| Formula | Space group | observed | Functional | Remark | Result |
|---|---|---|---|---|---|
| Ba3NiTa2O9 | P-3m1 | a = 5.755, c = 7.075 Å (1:2 ordered hexagonal perovskite) | r2SCAN+rVV10 | - | lattice constant a 5.736 Å; lattice constant c 7.059 Å |
| calcite-type NiCO3 | - | a = 4.602, c = 14.729 Å (calcite structure, powder, 300 K, energy-dispersive XRD) | PBE+D3 | D3 may have made this false | lattice constant a 4.616 Å; lattice constant c 14.689 Å |
| Rb2CO3 | P21/c, #14 | - | AM05 | - | lattice constant a 5.913 Å; lattice constant b 10.053 Å; lattice constant c 7.681 Å; cell angle β 95.28 degrees |
| α-BeCl2 | - | a = 5.285, b = 9.807, c = 5.227 Å (diffraction, on the paper's own axes) | AM05 | it relaxed far from the starting structure | lattice constant a 7.970 Å; lattice constant b 14.562 Å; lattice constant c 5.219 Å |
| EuF3 | Pnma | a = 6.623, b = 7.018, c = 4.396 Å (293 K, X-ray diffraction, on the paper's own axes) | HSE06 | - | lattice constant a 6.632 Å; lattice constant b 7.031 Å; lattice constant c 4.406 Å |
| NdN | Fm-3m, #225 | a = 5.15 Å (NaCl type) | r2SCANh | - | lattice constant a 5.153 Å |
| marcasite-type RuAs2 | Pnnm | a = 5.428, b = 6.183, c = 2.969 Å (diffraction, on the paper's own axes) | OFR2 | - | lattice constant a 5.421 Å; lattice constant b 6.180 Å; lattice constant c 2.984 Å |
| PtYSb | F-43m, #216 | a = 6.532 Å (powder) | optB86b-vdW | - | lattice constant a 6.575 Å |
| RhAs3 | Im-3 | a = 8.443 Å (skutterudite, 298 K) | OFR2 | - | lattice constant a 8.467 Å |
| Mn5Si3-type Ti5Si3 | - | a = 7.444, c = 5.143 Å (hexagonal) | r2SCAN | - | lattice constant a 7.453 Å; lattice constant c 5.126 Å |
| Bi4GeTe7 | P-3m1, #164 | a = 4.351 Å (trigonal) | r2SCAN+D3 | - | lattice constant a 4.359 Å; lattice constant c 24.439 Å |
| 3R-CuLaO2 | - | a = 3.83, c = 17.1 Å (diffraction) | SCAN | - | lattice constant a 3.843 Å; lattice constant c 16.832 Å |
| YInO3 | P63cm | a = 6.273, c = 12.256 Å (powder X-ray diffraction) | r2SCAN0 | - | lattice constant a 6.250 Å; lattice constant c 12.210 Å |
| chalcopyrite GaCuS2 | I-42d, #122 | a = 5.36 Å (298 K) | PBE+D3 | - | lattice constant a 5.302 Å; lattice constant c 10.506 Å |
| calcite-type GaBO3 | - | a = 4.566, c = 14.176 Å (single crystal, 100 K, single-crystal X-ray diffraction) | vdW-DF2 | - | lattice constant a 4.690 Å; lattice constant c 14.672 Å |
| tetragonal Al3Zr | - | a = 4.01, c = 17.32 Å (tetragonal) | optB86b-vdW | - | lattice constant a 4.004 Å; lattice constant c 17.274 Å |
| monoclinic ZnAs2 | - | a = 9.287, b = 7.691, c = 8.01 Å (X-ray diffraction, on the paper's own axes) | r2SCAN-L | - | lattice constant a 9.337 Å; lattice constant b 7.746 Å; lattice constant c 8.078 Å; cell angle β 102.49 degrees |
| half-Heusler BiPdLa | - | a = 6.82 Å | BEEF-vdW | - | lattice constant a 7.015 Å |
| rhombohedral Sb | R-3m, #166 | a = 4.31, c = 11.279 Å (powder, 298 K) | RPBE | - | lattice constant a 4.398 Å; lattice constant c 11.978 Å |
| LiClO4 | Pnma | a = 8.657, b = 6.913, c = 4.832 Å (diffraction, on the paper's own axes) | r2SCAN+rVV10 | - | lattice constant a 8.614 Å; lattice constant b 6.657 Å; lattice constant c 4.774 Å |
| YK3F6 | P21/c, #14 | a = 6.338, b = 6.543 Å (single crystal, single-crystal X-ray diffraction, on the paper's own axes) | PBE | - | lattice constant a 6.401 Å; lattice constant b 6.644 Å; lattice constant c 11.113 Å; cell angle β 124.39 degrees |
| CaC2 | I4/mmm, #139 | a = 3.89, c = 6.38 Å (I, tetragonal) | PBE+D3 | - | lattice constant a 3.837 Å; lattice constant c 6.353 Å |
| rock-salt CrN | - | a = 4.16 Å (carlsbergite) | MS2 | - | lattice constant a 4.133 Å |
| Cs2CdGe3Se8 | P212121 | a = 7.705, b = 12.682, c = 17.821 Å (293 K, diffraction, on the paper's own axes) | r2SCAN0 | - | lattice constant a 7.775 Å; lattice constant b 13.251 Å; lattice constant c 17.898 Å |